DFT results

* Hf2Ta5C7 (space group R-3m), W substituting for Ta (site 1 of 3), 20% W: vdW-DF-cx DOS near E_F (about ±0.4 eV) 0.289 states/eV per atom
* SrAgCuGe2 (space group I-4m2), neutral Sr vacancy defect, 25-atom cell: HSE06 DOS near E_F (about ±0.4 eV) 0.332 states/eV per atom
* YInCu2Sn2S6 (space group C2): MACE-MPA-0 (machine-learned potential) incompressibility 30 GPa
* RbAgZnSe2 (space group C2/m), Ni on the Ag site, 1 in 6: PBEsol substitutional energy 1.06 eV
* Ti5O (space group C2/c), neutral O vacancy defect, 36-atom cell: r2SCAN mean radial shift ⟨Δr⟩ of the defect's first neighbours (negative if inward) -0.014 Å, maximum displacement of a host atom from its unrelaxed position 0.062 Å
* NbVRu2 (space group P4/mmm): TM DOS near E_F (about ±0.4 eV) 0.864 states/eV per atom
* LuCuSi (space group P63/mmc), (11-20) surface, 4.1 Å film: PBEsol ionisation energy 4.10 eV
* Mg3Pt2PdGa3 (space group P31m), neutral Pt vacancy defect, 27-atom cell: r2SCAN DOS near E_F (about ±0.4 eV) 0.317 states/eV per atom
* RbSc5Te2Se6 (space group Cm): LDA (remark: doubtful: it includes the strain energy of another functional's geometry) formation energy referenced to the C2/m phases of RbSc5Te8 and RbSc5Se8 15.84 meV/atom
* Al2PN (space group Cm), (010)-oriented surface, 5.2 Å film: PBEsol ionisation energy 5.51 eV
* In3S4 (space group I41/amd), W substituting for In (6-fold site), 1 in 12: PBEsol substitutional energy 0.24 eV
* alpha-V2O5 (space group Pmmn), Mn substituting for V, 25% Mn: r²SCAN+rVV10 total magnetization of the cell 2 μ_B, maximum site-projected spin moment 1.676 μ_B
* CoAg (space group P-3m1): PET-OMat-S (machine-learned potential) C44 23.79 GPa, Poisson's ratio from the Hill-averaged bulk and shear moduli 0.369
* CaIn6Sn (space group P4/mmm), neutral In vacancy defect (site 1 of 2), 32-atom cell: r²SCAN+SOC DOS near E_F (about ±0.4 eV) 0.428 states/eV per atom
* MgCu2SiS3Se (space group Cm): HSE06 theoretical largest gap near E_F 2.676 eV, theoretical electronic gap between occupied and empty levels 2.676 eV
* Mn2FeAl (space group F-43m): r2SCAN DOS near E_F (about ±0.4 eV) 0.919 states/eV per atom, spin polarization ratio near the Fermi energy -55.94 %
* La2Pd4InAl (space group P-3m1), (10-10)-oriented surface, 11.7 Å film: r2SCAN work function φ 3.29 eV
* Ti2PtCuAl2 (space group P-6m2), Mn substituting for Ti, 1 in 16: r2SCAN maximum site-projected spin moment 3.888 μ_B
* LaBiO3 (space group P21/c), (010)-oriented surface, 9.5 Å film: PBEsol ionisation energy 4.83 eV
* Ag2PdO2 (space group C2/m), (110) surface, 8.5 Å film: PBEsol surface energy γ 1.36 J/m²
* Sr3Sc2Cu2O5Se2 (space group I4/mmm), neutral O vacancy defect (4-fold site), 28-atom cell: HSE06 theoretical largest gap near E_F 1.110 eV, theoretical electronic gap between occupied and empty levels 1.110 eV [experiment: undoped Sr3Sc2Cu2O5Se2 (I4/mmm): band gap 2.9 eV]
* Sc2MoGa5 (space group I4mm), neutral Mo-on-Ga antisite (10-fold site), 32-atom cell: HSE06 DOS near E_F (about ±0.4 eV) 0.286 states/eV per atom
* Ca8Bi3AsO2 (space group Amm2): HSE06 (remark: doubtful: it includes the strain energy of another functional's geometry) formation energy referenced to the I4/mmm phases of Ca4Bi2O and Ca4As2O 4.444 meV/atom
* Nb5Au (space group P2/m): r2SCAN theoretical VBM–CBM gap 0.00 eV